* AuCuIn in Cmcm, (001) surface, 4.5 Å film: SevenNet-l3i5 (machine-learned potential) surface energy 0.74 J/m2
* Si3GeO8 in Immm: DFT (LDA) energy of mixing from SiO2 and GeO2 in the P42/mnm structure 17.99 meV/atom
* LaNiBP in P4/nmm, (100) surface, 12.1 Å film: DFT-PBE work function 3.06 eV
* Al4As3P in P-43m: PET-OMAD-S (machine-learned potential) longitudinal speed of sound in a polycrystal 5.959 km/s, transverse speed of sound in a polycrystal 3.314 km/s, elastic Debye temperature 390.6 K
* AgCu2Sn in P21/m: DFT (LDA) lattice constant a 4.841 Å, lattice constant b 4.346 Å, lattice constant c 5.628 Å, density 9.925 g/cm³, mean distance to the nearest neighbour 2.597 Å, β of the conventional cell 91.89 °
* GeCSi4 in P-1: DFT-PBE volume 17.1 Å³/atom
* PdCo2 in P63/mmc, (10-10) surface, 7.2 Å film: DFT-PBE theoretical band gap 0.00 eV
* Sc5AlN6 in C2/m, (100) surface, 14.1 Å film: PET-OMAD-S+D3(BJ) (machine-learned potential) surface energy 3.53 J/m2
* Ta4NbWC2N4 in Imm2: revPBE (remark: doubtful: it includes the strain energy of another functional's geometry) energy of formation -0.73 eV/atom
* Cr3Ga in Pm-3n, substitutional germanium on the gallium site (Ge_Ga), 1 in 8: DFT-PBE (remark: doubtful: it includes the strain energy of another functional's geometry) substitution energy -0.41 eV
* RbYS2 in R-3m: HSE06@PBE theoretical smallest direct gap 4.098 eV
* dreyerite (BiVO4), (110) surface, 10.5 Å film: DFT-PBE ionization energy 7.66 eV
* Hf3TiS5Se3 in P3m1, substitutional niobium on the titanium site (Nb_Ti), 1 in 4: r2SCAN+rVV10 (remark: doubtful: it includes the strain energy of another functional's geometry) substitution energy 1.17 eV
* Heusler VMn2Al in Fm-3m, (110) surface, 6.2 Å film: r2SCAN+rVV10 (remark: doubtful) theoretical band gap 0.00 eV
* GeSi15 in Amm2, substitutional phosphorus on the silicon site (P_Si) (site 10 of 11), 1 in 30: DFT-PBEsol substitution energy 0.12 eV
* HgZnTe2 in P3m1: DFT-PBE lattice constant a 4.524 Å, lattice constant c 7.471 Å, density 6.534 g/cm³, mean distance to the nearest neighbour 2.736 Å, shortest distance between two atoms 2.684 Å
* In3GaP3As in P1: DFT-r2SCAN volume 25.0 Å³/atom
* 1T-CrTe2, ultrathin sheet, 1 layer: DFT-PBE net moment 0.81 μB/atom
* ScInAl2N4 in P3m1: DFT-PBEsol lattice constant a 3.308 Å, lattice constant c 10.63 Å
* YVS6 in Pm: rev-vdW-DF2 mean spacing of the layers 9.156 Å
* MgTe in F-43m, neutral Te vacancy, 32-atom cell: WC theoretical widest gap near the Fermi level 1.962 eV, theoretical gap between filled and empty levels 1.962 eV; vs expt.: undoped MgTe (F-43m): band gap = 3.5 eV (quoted in the Experimental column of Table 1)
* BaCuO2 in Cmcm, substitutional nitrogen on the oxygen site (N_O) (6-fold site), 12.5% N: DFT-PBEsol density of states within about 0.4 eV of the Fermi level 0.304 states/eV per atom
* MoGeSi in P21/m, (010) surface, 6.8 Å film: DFT-PBEsol work function 4.67 eV
* NiAs-type FeTe, (11-20) surface, 8.0 Å film: DFT-r2SCAN density of states within about 0.4 eV of the Fermi level 0.851 states/eV per atom, spin polarisation near the Fermi level -38.81 %, largest spin moment on one atom 2.558 μB
* HfZr3O8 in P-42m, substitutional niobium on the zirconium site (Nb_Zr) (site 1 of 2), 1 in 6: vdW-DF-cx net spin moment of the cell 1 μB, largest spin moment on one atom 0.749 μB
* orthorhombic BaI2 in Pnma, Se substituting for I (3-fold site), 6.25% Se: DFT-PBE lattice constant a 8.896 Å, lattice constant b 5.481 Å, lattice constant c 10.92 Å, mean distance from the doped site to its 3 nearest neighbours 3.241 Å, change in volume per atom 0.856 %
* Cs2Rb3KBr6 in Cmmm: DFT-r2SCAN energy of formation -2.06 eV/atom
* PtNiGeSi in P4mm, (110) surface, 4.7 Å film: DFT (LDA) theoretical band gap 0.00 eV
* β-LiAsSe2, (010) surface, 8.1 Å film: DFT-PBE (remark: doubtful: it includes the strain energy of another functional's geometry) surface energy 0.20 J/m2
* Ta3NbC4 in Pm-3m: DFT-PBEsol density 12.93 g/cm³, mean distance to the nearest neighbour 2.222 Å, lattice constant a 4.444 Å, mean distance from Ta to its 6 nearest neighbours 2.222 Å, mean distance from Nb to its 6 nearest neighbours 2.222 Å
* TaMoS4 in Pm: PET-OMat-S (machine-learned potential) (remark: doubtful: it includes the strain energy of another functional's geometry) energy of formation -0.94 eV/atom
* TaNbO5 in Pmn21, (100) surface, 3.8 Å film: revTPSS electron affinity 3.84 eV